Computed values

[DFT-PBEsol] Pd7Ta (I4/mmm, No. 139), -1.5% (110) biaxial strain: calculated bandgap energy = 0.0 eV
[rVV10] C14H10 (P21, No. 4), pressurized to 1 GPa: calculated bandgap energy = 2.6 eV
[DFT-PBEsol] Al2Ag3Sr (P6/mmm, No. 191): elastic stiffness constant C33 = 135.5 GPa, elastic stiffness constant C44 = 40.84 GPa, Hill-averaged Poisson ratio = 0.324, longitudinal wave velocity of the polycrystalline aggregate = 4.289 km/s, transverse wave speed cT in a polycrystalline solid = 2.189 km/s, Debye temperature ΘD from the average sound velocity = 268.5 K
[DFT-r2SCAN] PbWO4 (P213, No. 198): density = 7.515 g cm⁻³, average nearest-neighbor distance = 1.880 Å, unit-cell parameter a = 7.381 Å, Pb-site bond length averaged over the 3 nearest neighbours = 2.347 Å; vs expt.: PbWO4 (stolzite, I41/a): density = 8.408 g/cm³ (X-ray density)
[DFT-r2SCAN] CdBr2, sheet, +2% uniaxial strain in its plane, at right angles to a shortest lattice vector (remark: without LO-TO splitting): highest phonon wavenumber at q = 0 (without LO–TO splitting) = 178 cm⁻¹
[rev-vdW-DF2] CuGeS3 (P21/m, No. 11): ΔHf = -0.3 eV atom⁻¹
[BLYP] SnBi3Ag12 (P4/mmm, No. 123): density of states within about 0.4 eV of the Fermi energy = 0.320 states/eV per atom
[SevenNet-0 (machine-learned potential)] Ni3Co3Fe (R3m, No. 160): ΔHf = 0.1 eV atom⁻¹
[DFT-r2SCAN] Co3AsO8 (R-3m, No. 166), pressurized to 20 GPa: unit-cell parameter a = 5.290 Å, c = 13.37 Å, density = 5.837 g cm⁻³, average nearest-neighbor distance = 1.822 Å, shortest bond length from O to its first coordination sphere = 1.819 Å, longest O bond length in the first coordination shell = 1.856 Å
[PET-OMat-S+D3(BJ) (machine-learned potential)] C6H6N2O2 (Pna21), at 4 GPa: atomic volume = 8 Å³ per atom; vs expt.: C6H6N2O2 (Pna21) at ambient pressure: volume = 9.22 Å³/atom (100 K, diffraction)
[DFT-r2SCAN] Sr2TiPtO6 (P4/mbm): density = 6.989 g cm⁻³, average nearest-neighbor distance = 2.088 Å, unit-cell parameter a = 5.546 Å, c = 7.943 Å
[DFT-PBEsol] Al2B2P3N (P3m1, No. 156): ΔHf = -0.5 eV atom⁻¹
[rev-vdW-DF2] Ga3AlIn2Se6 (P1, No. 1), P1 atomic arrangement (remark: doubtful): reciprocal of the direction-averaged inverse hole effective mass = 3.495 m_0
[SevenNet-0 (machine-learned potential)] Mg2PbSeTe2 (P3m1, No. 156) (remark: without LO-TO splitting): highest phonon wavenumber at q = 0 (without LO–TO splitting) = 243 cm⁻¹
[DFT-HSE06] stannite-type SnZnAg2S4: calculated direct gap Eg,dir = 1.381 eV
[DFT-PBEsol] Mn3P (I-4, No. 82), -1.6% uniaxial strain parallel to [001]: average lateral strain = 0.479 %
[DFT-r2SCAN] Ru3Ir3W2 (P-3m1, No. 164), cell parameters taken from Nb2Ir3Ru3: density of states within about 0.4 eV of the Fermi energy = 0.541 states/eV per atom, G_Hill = 194.6 GPa, aggregate Young's modulus Y (VRH) = 482.9 GPa, elastic stiffness constant C11 = 586.2 GPa, elastic stiffness constant C12 = 174.5 GPa, elastic stiffness constant C13 = 160.9 GPa
[MN15-L] FeYKCl6 (P312, No. 149): largest on-site spin moment = 3.713 Bohr magnetons
[DFT-r2SCAN] PoSe3 (Im-3m, No. 229), +2.25% (001) biaxial strain: density = 6.903 g cm⁻³, average nearest-neighbor distance = 2.927 Å, shortest bond length from Se to its first coordination sphere = 2.927 Å, longest Se bond length in the first coordination shell = 3.027 Å, relative change in the (001) interplanar spacing = -1.104 %
[GLLB-SC] chalcopyrite GaCuS2 (I-42d, No. 122), -3% uniaxial strain parallel to [110]: reciprocal of the direction-averaged inverse hole effective mass = 0.476 m_0; vs expt.: unstrained GaCuS2 (I-42d): hole mass = 0.69 m_e (single crystal, Hall-effect analysis)
[DFT-PBEsol] W2Ge3 (C2/m, No. 12): ΔHf = 0.2 eV atom⁻¹
[r2SCAN+rVV10] SiBi4Se7 (P-3m1, No. 164), -4.5% (0001) biaxial strain: relative change in the (0001) interplanar spacing = 4.410 %
[DFT (LDA)] WS2, 2D sheet (remark: without LO-TO splitting): highest phonon wavenumber at q = 0 (without LO–TO splitting) = 443 cm⁻¹
[LAK] Hf2LaKO6 (Fm-3m, No. 225): calculated bandgap energy = 3.5 eV